Compound & Space group & Case & Theory & Result & lab value \\
\hline
vanadia & I4/mmm & in the Ta$_2$O$_5$ lattice & PW91 & density of states within about 0.2 eV of the Fermi level 0.321 states/eV per atom; largest spin moment on one atom 0.322 μB & - \\
AuIn$_2$Sb$_2$ & P$\bar{1}$ & (001)-plane biaxial strain: +0.75% & PET-OMAD-S (machine-learned potential) & volume 24.8 Å³/atom & - \\
PtAg6CuAl8 & Pmmm & - & PBEsol & density of states within about 0.4 eV of the Fermi level 0.338 states/eV per atom & - \\
A15 Nb$_3$Ga & - & - & MACE-MPA-0 (machine-learned potential) & volume 17.3 Å³/atom & volume = 17.21 Å³/atom (diffraction) \\